DFT results

According to PET-MAD-S 1.6 (machine-learned potential), Pb4SnSeTe4 (space group Imm2, #44) has a heat of formation of -0.5 eV atom⁻¹.

At the revPBE+D3 level, potassium hexachlorotellurate (K2TeCl6) (space group Fm-3m, #225) shows a heat of formation of -1.5 eV atom⁻¹.

According to MACE-MPA-0+D3(BJ) (machine-learned potential), beta-lithium gallium oxide has a heat of formation of -2.2 eV atom⁻¹.

According to PET-MAD-S 1.6 (machine-learned potential), Ru3Cu4Al3 (space group Pm) has a heat of formation of -0.2 eV atom⁻¹.

At the PBE level, Be3ZnSTe3 (space group R3m, #160) shows a heat of formation of -0.5 eV atom⁻¹.

At the PET-OMat-S (machine-learned potential) level, W3Ge2Si4 (space group Fmm2, #42) shows a heat of formation of -0.2 eV atom⁻¹.

According to LDA, ordered Sn0.75Ge0.25S0.25Se1.75 (space group Pm, #6) (remark: doubtful: it includes the strain energy of another functional's geometry) has a heat of formation of -0.3 eV atom⁻¹.

At the LDA level, ordered CdIn0.5Ga1.5S4 (space group C2, #5) (remark: doubtful: it includes the strain energy of another functional's geometry) shows a heat of formation of -0.7 eV atom⁻¹.

According to PBE, a two-dimensional (2D) nanosheet of ordered GeTe0.5Se0.5 has a heat of formation of -0.1 eV atom⁻¹.

According to PBEsol, PdAuSn8 (space group C222) (remark: doubtful: it includes the strain energy of another functional's geometry) has a heat of formation of -0.2 eV atom⁻¹.

According to PBE, Ru3Cu (space group P-6m2, #187) has a heat of formation of 0.1 eV atom⁻¹.

At the PBE level, beta-silicon nitride (space group P63/m, #176) (remark: doubtful: it includes the strain energy of another functional's geometry) shows a heat of formation of -1.1 eV atom⁻¹. As measured, Si3N4 (P63/m) has a formation enthalpy of -828 kJ/mol (powder, 298.15 K, fluorine combustion calorimetry).